First-principles data

LaAgTiO4 (space group P4/nmm) by r2SCAN => high-frequency dielectric constant ε_∞ (r2SCAN) 5.27
monoclinic GaNbO₄ (space group C2/m, no. 12) by r2SCAN => high-frequency dielectric constant ε_∞ (r2SCAN) 4.21
monoclinic InGa₂AlO₆ (space group C2/c, no. 15) by r2SCAN => high-frequency dielectric constant ε_∞ (r2SCAN) 3.65
Cs2Ag2ZrTe4 (space group C222) by r2SCAN => high-frequency dielectric constant ε_∞ (r2SCAN) 5.70
zincblende AlAs by r2SCAN => high-frequency dielectric constant ε_∞ (r2SCAN) 8.20 [measured: electronic permittivity = 8.16]
BiSb3Se6 (space group P21/m) by r2SCAN => high-frequency dielectric constant ε_∞ (r2SCAN) 15.01
rhombohedral Mg₃TeO₆ (space group R-3, no. 148) by r2SCAN => high-frequency dielectric constant ε_∞ (r2SCAN) 3.12
triclinic In(IO₃)₂(OH)·H₂O (space group P-1, no. 2) by r2SCAN => high-frequency dielectric constant ε_∞ (r2SCAN) 3.54
tetragonal CdBeTe₂ (space group I-42d, no. 122) by r2SCAN => high-frequency dielectric constant ε_∞ (r2SCAN) 7.35
KCuZrS3 (space group Cmcm) by r2SCAN => high-frequency dielectric constant ε_∞ (r2SCAN) 7.10
monoclinic Ag₂SiSe₃ (space group P2₁/c, no. 14) by r2SCAN => high-frequency dielectric constant ε_∞ (r2SCAN) 7.06
orthorhombic LiVN₂ (space group Pna2₁, no. 33) by r2SCAN => high-frequency dielectric constant ε_∞ (r2SCAN) 8.64
epsilon-Ag2V4O11 (space group C2/m) by r2SCAN => high-frequency dielectric constant ε_∞ (r2SCAN) 6.47
MgHg2Te3 (space group Cc) by r2SCAN => high-frequency dielectric constant ε_∞ (r2SCAN) 9.28
Ge2Te3 (space group P-1) by r2SCAN => high-frequency dielectric constant ε_∞ (r2SCAN) 8.57
rhombohedral GaSiSe (space group R-3m, no. 166) by r2SCAN => high-frequency dielectric constant ε_∞ (r2SCAN) 7.93